Computed values

## In2AlGa3As6 [P1]
HSE06 hybrid DFT results
calculated minimum vertical band gap: 1.166 eV

## O2Ti [I4/m, no. 87], on the lattice of GeO2
HSE06 hybrid DFT results
calculated minimum vertical band gap: 4.602 eV
experimental value: unstrained O2Ti (anatase, I41/amd): smallest direct gap = 3.5 eV

## AgNaRb2Se4Ti [C222, no. 21], at 2 GPa
r²SCAN50 results
calculated minimum vertical band gap: 4.731 eV

## Si3Sn [P-3m1, no. 164], +1.5% uniaxial strain along [0001]
HSE06 hybrid DFT results
calculated minimum vertical band gap: 0.693 eV

## AsIRa2 [R-3m, no. 166], -3% uniaxial strain along [11-20]
DD-r²SCANH results
calculated minimum vertical band gap: 2.325 eV

## alpha-BeO, -2% biaxial strain in the (10-10) plane
MN12-SX results
calculated minimum vertical band gap: 9.879 eV
experimental value: unstrained BeO (wurtzite, P63mc): band gap = 10.6 eV

## Ga3TeSe2 [Cm], +1% biaxial strain in the (001) plane
HSE06+D3(BJ) results
calculated minimum vertical band gap: 1.459 eV
strain energy: 1.209 meV per atom
⟨σ_∥⟩ (tension positive): 0.727 GPa

## AuCsKP [P21/m, no. 11], at 1 GPa
HSE06 hybrid DFT results
calculated minimum vertical band gap: 1.350 eV